Simulation summary

When VTi2Hf2N5 (C2/m, No. 12) is calculated with r2SCAN, the enthalpy of formation is -1.83 eV atom⁻¹.
When AlGaSc2Se6 (Cm, No. 8) is calculated with PBEsol, the theoretical VBM–CBM gap is 0.20 eV.
We ran r2SCAN on gamma-MoC (P-6m2) (+2.25% shear strain between [1-100] and [11-20]) and found that its density of electronic states g(E) within roughly 0.2 eV on either side of the Fermi level is 0.196 states/eV per atom, its mean magnitude of the group velocity on the Fermi surface is 5.819 10⁵ m/s, its ΔE vs. the undeformed cell is 3.370 meV per atom and its shear stress component is 4.646 GPa.
When Al5As4Sb (R3m, No. 160) is calculated with PBEsol, the enthalpy of formation is -0.34 eV atom⁻¹.
We ran PBE+D3 on SnCs2I6 (Fm-3m, No. 225) (remark: without LO-TO splitting) and found that its highest phonon wavenumber at q = 0 (without LO–TO splitting) is 144 cm-1.
When Si5Ge3Sn2 (R3m, No. 160) (at 2 GPa) is calculated with r2SCAN, the density of electronic states g(E) within roughly 0.2 eV on either side of the Fermi level is 0.185 states/eV per atom.
When Hf3ZrSi4 (Pmm2, No. 25) (at 9 GPa) is calculated with MACE-MPA-0 (machine-learned potential), the atomic volume is 16.7 Å3/atom.
When GeSiO4 (Cmmm, No. 65) (-0.75% equibiaxial strain in (001)) is calculated with PBE, the maximum first-shell bond length around oxygen is 1.935 angstrom and the strain perpendicular to the (001) plane is 0.441 %.
We ran PBEsol on Fe2SSe (P21/m) (-3% uniaxial strain along [100], other dimensions held) and found that its largest local spin magnetic moment μ_spin is 2.601 μB.
When Ni3Fe5 (C2, No. 5) (uniaxial strain ∥ [010]: -1.5%) is calculated with PBEsol, the a-axis length is 4.890 angstrom, the b-axis length is 14.48 angstrom, the c-axis length is 2.453 angstrom, the ρ_calc is 8.711 g cm⁻³, the mean nearest-neighbor separation is 2.428 angstrom and the minimum first-shell coordination distance d_min of Fe is 2.409 angstrom.
We ran PBEsol on Cu3In3N2Bi2 (P4mm) and found that its theoretical VBM–CBM gap is 0.00 eV.
Measurements on LiMn4O8 (P213) find a volume of 10.42 Å³/atom (293 K, diffraction). We ran PET-OMat-S (machine-learned potential) on LiMn4O8 (R-3m) and found that its atomic volume is 11.5 Å3/atom.
We ran PBE on AlInN2 (I-42d, No. 122) and found that its ρ_calc is 5.403 g cm⁻³, its mean nearest-neighbor separation is 1.982 angstrom, its a-axis length is 4.742 angstrom, its c-axis length is 9.285 angstrom and its shortest In–X distance (X any atom) is 2.178 angstrom.
We ran MACE-MPA-0 (machine-learned potential) on OsBaSrO4 (I4mm, No. 107) and found that its C44 is 38.22 GPa.
In the lab, MnB2 (P6/mmm) shows an ordered moment of 2.6 μB (powder, for Mn, neutron diffraction). We ran PBEsol on MnB2 (P6/mmm, No. 191) (remark: not the ground state) and found that its density of electronic states g(E) within roughly 0.2 eV on either side of the Fermi level is 0.309 states/eV per atom, its mean magnitude of the group velocity on the Fermi surface is 4.990 10⁵ m/s, its spin polarisation near the Fermi level is -2.21 % and its largest local spin magnetic moment μ_spin is 1.698 μB.
We ran PBE0 on tetragonal perovskite TiPbO3 (-0.8% equibiaxial strain in (110)) and found that its theoretical VBM–CBM gap is 3.61 eV.
We ran PBEsol on a freestanding sheet of Ni2SeTe (uniaxial ε = -1.2% along the shortest lattice translation) and found that its mean nearest-neighbor separation is 2.339 angstrom, its out-of-plane distance between the outermost atoms is 3.446 angstrom, its minimum first-shell coordination distance d_min of Se is 2.295 angstrom, its maximum first-shell bond length around selenium is 2.329 angstrom and its in-plane transverse strain is 0.482 %.
When AgInS2 (R3m) is calculated with LDA, the enthalpy of formation is -0.51 eV atom⁻¹.
We ran PBE on Si2GeSn (R3m) and found that its a-axis length is 4.111 angstrom, its c-axis length is 20.33 angstrom, its ρ_calc is 4.145 g cm⁻³, its mean nearest-neighbor separation is 2.473 angstrom, its minimum first-shell coordination distance d_min of Ge is 2.414 angstrom and its maximum first-shell bond length around germanium is 2.590 angstrom.
We ran PET-OMat-S (machine-learned potential) on ZnCdTe2 (P3m1, No. 156) and found that its atomic volume is 32.9 Å3/atom.
When HfCr2N3 (I4/mmm) is calculated with PBEsol, the ρ_calc is 9.210 g cm⁻³, the mean nearest-neighbor separation is 2.029 angstrom, the a-axis length is 3.046 angstrom, the c-axis length is 12.61 angstrom and the ⟨dNN⟩ (Cr site, 6-fold coordination) is 2.124 angstrom.
When CdMgSSe (R3m, No. 160) is calculated with PBEsol, the atomic volume is 25.4 Å3/atom.
We ran PET-OMAD-S (machine-learned potential) on Na6PBi (P-6m2, No. 187) (remark: without LO-TO splitting) and found that its highest phonon wavenumber at q = 0 (without LO–TO splitting) is 214 cm-1.
We ran PBE+D3(BJ) on AuGaSSe (Cm) and found that its atomic volume is 21.4 Å3/atom.
When Ag8SeS3 (Pm-3m, No. 221) is calculated with PBE, the enthalpy of formation is 0.00 eV atom⁻¹.
Experiment gives unstrained Na2CO3 (C2/m) a volume of 11.52 Å³/atom (diffraction). We ran PET-OMAD-S+D3(BJ) (machine-learned potential) on Na2CO3 (C2/m, No. 12) (+1% equibiaxial strain in (010)) and found that its atomic volume is 11.2 Å3/atom.
When Ti5C2N3 (R-3m, No. 166) (-3% equibiaxial strain in (0001)) is calculated with MACE-MPA-0 (machine-learned potential), the atomic volume is 9.4 Å3/atom.
When Sr3V2O7 (I4/mmm) (on the lattice of Sr3Hf2O7) is calculated with PBE, the density of electronic states g(E) within roughly 0.4 eV on either side of the Fermi level is 0.357 states/eV per atom, the spin polarisation near the Fermi level is 89.65 % and the largest local spin magnetic moment μ_spin is 0.977 μB.
When CuO (P63mc, No. 186) is calculated with LDA, the density of electronic states g(E) within roughly 0.2 eV on either side of the Fermi level is 1.028 states/eV per atom and the mean magnitude of the group velocity on the Fermi surface is 2.439 10⁵ m/s.
When MoZrSr2O6 (P4/mmm, No. 123) is calculated with optB88-vdW, the density of electronic states g(E) within roughly 0.2 eV on either side of the Fermi level is 0.276 states/eV per atom.
We ran PBEsol on Ni2CoCrB4 (Pm, No. 6) and found that its atomic volume is 7.9 Å3/atom.
We ran PBEsol on La2O3 (Pbcn, No. 60) (remark: doubtful) and found that its directionally averaged hole effective mass (harmonic mean) is 1.712 m₀.